First-principles data

With DFT (LDA), we obtain for hexagonal Ti4AuSiN2 (P-6m2) a volume of 12.2 Å³/atom.
Calculations on rhombohedral CoAl4As4Se (R3m) with hybrid DFT (HSE06) yield a volume of 22.9 Å³/atom.
Calculations on cubic K3TeO4Cl (P-43m) with DFT (PBEsol) yield a volume of 22.7 Å³/atom.
Calculations on wolframite-type InVO4 (P2/c) with BEEF-vdW yield a volume of 11.5 Å³/atom. As measured, InVO4 (Cmcm) has a volume of 13.53 Å³/atom (diffraction).
Calculations on trigonal TiMo2S5Se (P3m1) with HSE06+D3(BJ) yield a volume of 17.3 Å³/atom.
Calculations on Ta10VMo (I4/mmm) with SOGGA yield a volume of 17.0 Å³/atom.
Calculations on rhombohedral PtNi2Si4 (R-3m) with mBEEF yield a volume of 13.3 Å³/atom.
Calculations on cubic Rb2Pt (Fm-3m) with DFT (r2SCAN) (remark: doubtful: two programs disagree under PBEsol) yield a volume of 40.6 Å³/atom.
With hybrid DFT (HSE06), we obtain for monoclinic TlZrS2Cl (P21/m) a volume of 27.4 Å³/atom.
With MACE-MPA-0 (machine-learned potential), we obtain for tetragonal AuCd4 (I4/mmm) a volume of 21.4 Å³/atom.
Calculations on CuHg2GaTe4 (I-4) with GAM yield a volume of 34.6 Å³/atom.
Calculations on hexagonal SiSn (P-6m2) (at 3 GPa) with hybrid DFT (HSE06) yield a volume of 25.9 Å³/atom.